Within DFT-PBEsol, Ge1 Si4 [No. 141] is found to have a cell volume per atom of 20.5 Å^3/atom.

Ag4 Ba2 Ca2 F4 S3 Te1 [No. 107] was studied in SevenNet-l3i5 (machine-learned potential), where its cell volume per atom equals 20.8 Å^3/atom.

Sn3TiTe8 [R-3m] was studied in rev-vdW-DF2, where its cell volume per atom equals 31.1 Å^3/atom.

Within BEEF-vdW, Nb1 Pt1 S3 Se1 [No. 6] is found to have a cell volume per atom of 21.5 Å^3/atom.

Within GAM, Cd3 Se4 Te1 Zn2 [No. 8] is found to have a cell volume per atom of 29.9 Å^3/atom.

Within r²SCAN+SOC, Au1 Nb10 Pt1 [No. 2] is found to have a cell volume per atom of 17.7 Å^3/atom.

Within DFT-PBEsol, beta-cristobalite-type germanium dioxide [No. 122] (remark: doubtful: two programs disagree under PBEsol) is found to have a cell volume per atom of 16.1 Å^3/atom. In the lab, GeO2 (P42/mnm) shows a volume of 9.22 Å³/atom (diffraction).

Zn2MnNbO6 [P1] was studied in DFT-PBEsol, where its cell volume per atom equals 10.6 Å^3/atom.

Ag1 Al1 Ga2 La1 [No. 119] was studied in MACE-MPA-0 (machine-learned potential), where its cell volume per atom equals 20.8 Å^3/atom.

C1 Pb1 Y3 [No. 221] was studied in PET-MAD-S 1.6 (machine-learned potential), where its cell volume per atom equals 23.7 Å^3/atom.

N1 Ni1 Si1 Y1 [No. 129] was studied in MACE-MPA-0 (machine-learned potential), where its cell volume per atom equals 13.8 Å^3/atom.

Si1 Ti5 [No. 65] was studied in r²SCAN+D3(BJ)-ATM+SOC, where its cell volume per atom equals 15.9 Å^3/atom.

Within PET-OMat-S (machine-learned potential), monoclinic cobalt monogermanide is found to have a cell volume per atom of 13.4 Å^3/atom.

Within MACE-MPA-0 (machine-learned potential), L12 FeNi₃ [No. 221] is found to have a cell volume per atom of 11.2 Å^3/atom. When it is measured, the volume is 11.14 Å³/atom (diffraction).

LaSb2O4Cl [P4/mmm] was studied in SevenNet-0+D3(BJ) (machine-learned potential), where its cell volume per atom equals 16.4 Å^3/atom.

AgAl [Fd-3m] was studied in PET-OMat-S (machine-learned potential), where its cell volume per atom equals 16.8 Å^3/atom. Experimentally, AgAl (R-3m) has a volume of 17.18 Å³/atom (diffraction).

Within DFT-r2SCAN, Lu1 S3 Y1 [No. 63] is found to have a cell volume per atom of 22.0 Å^3/atom.

Within SevenNet-l3i5 (machine-learned potential), MgY3N [R-3c] (remark: doubtful) is found to have a cell volume per atom of 23.2 Å^3/atom.

Cu3 Ni1 Se1 Te3 [No. 160] was studied in DFT-r2SCAN, where its cell volume per atom equals 23.0 Å^3/atom.

Ag1 Te2 Y1 [No. 113] was studied in DFT (LDA), where its cell volume per atom equals 27.4 Å^3/atom.

Within DFT-PBEsol, Mo3 Ta2 V1 [No. 123] is found to have a cell volume per atom of 15.6 Å^3/atom.

Mg1 Pd6 Sc1 [No. 123] was studied in DFT-PBEsol, where its cell volume per atom equals 15.1 Å^3/atom.

Within PET-OMAD-S (machine-learned potential), As1 Cu1 Se1 [No. 62] is found to have a cell volume per atom of 21.1 Å^3/atom. Experimentally, As1 Cu1 Se1 (Pbcn) has a volume of 21.29 Å³/atom (diffraction).

Ag3 Na1 Ra2 S8 Si2 [No. 3] was studied in DFT-PBEsol, where its cell volume per atom equals 23.2 Å^3/atom.